DFT results

TbNi4Si (Cmmm) (+1% biaxial strain in the (001) plane) was studied in DFT-PBE, where its net moment equals 1.01 μB per atom. Within DFT (LDA), trigonal CaZn₂Sb₂ (P3̄m1) (at 4 GPa) is found to have a density of states within about 0.2 eV of the Fermi level of 0.051 states/eV per atom. cubic Cs₂WI₆ (Fm3̄m) was studied in DFT-PBE, where its bulk modulus equals 8 GPa. cubic InS (F4̄3m) was studied in DFT-PBE, where its volume equals 31.5 Å³ per atom. When InS (Pnnm) is measured, the volume is 23.29 Å³/atom (diffraction). Within DFT-PBE, Ba2SrTi3O9 (P3m1) (-2% uniaxial strain along [1-100]) is found to have an energy relative to the unstrained cell of 2.795 meV/atom and a uniaxial stress, positive in tension of -3.919 GPa. cubic GeTe (Fm3̄m) was studied in SevenNet-l3i5 (machine-learned potential), where its volume equals 27.2 Å³ per atom. Experiment gives it a volume of 27.16 Å³/atom (diffraction). Within DFT-PBEsol, GaAlO3 (Cm) (-1% biaxial strain in the (001) plane) is found to have a longest distance from Ga to its first shell of neighbours of 2.067 Å and a strain normal to the (001) plane of 0.624 %. monoclinic HfZrTi₂O₈ (Cm) ([010], [100] shear strain component = +2.25%) was studied in DFT-PBE (remark: doubtful), where its hole mass (harmonic mean over directions) equals 4.716 m_e. Within r2SCAN+rVV10, tetragonal Li₂SrTa₂O₇ (I4/mmm) is found to have a calculated band gap of 2.66 eV. Experiment gives it a band gap of 3.9 eV (powder, diffuse reflectance). tetragonal HfTiN₂ (P4/mmm) was studied in rev-vdW-DF2, where its density of states within about 0.2 eV of the Fermi level equals 0.407 states/eV per atom, its mean Fermi velocity equals 7.434 10⁵ m/s, its shear modulus (Hill average) equals 176.7 GPa, its Young's modulus (Hill average) equals 436.5 GPa, its elastic constant C11 equals 504.8 GPa and its elastic constant C12 equals 203.5 GPa. Within PBE0@PBE, monoclinic SnGeSi₂O₈ (Pm) (under uniaxial strain of +0.8% in the [001] direction) is found to have a calculated band gap of 5.01 eV. trigonal Zr₆C₅N (P3̄m1) was studied in vdW-DF-cx (remark: doubtful: it includes the strain energy of another functional's geometry), where its energy of formation equals -1.25 eV per atom. trigonal LuCuNI (P3m1) was studied in PET-OMat-S+D3(BJ) (machine-learned potential), where its elastic constant C44 equals 28.69 GPa. Within MACE-MPA-0 (machine-learned potential), InPb2TaO6 (P4/mmm) (at 12 GPa) is found to have a volume of 13.4 Å³ per atom. Within rev-vdW-DF2, tetragonal NiSe (P4/nmm) (in the CuSe lattice) is found to have a calculated band gap of 0.00 eV. Within DFT-PBE, tetragonal Nb₃Si (I4̄) is found to have a density of states within about 0.4 eV of the Fermi level of 0.825 states/eV per atom.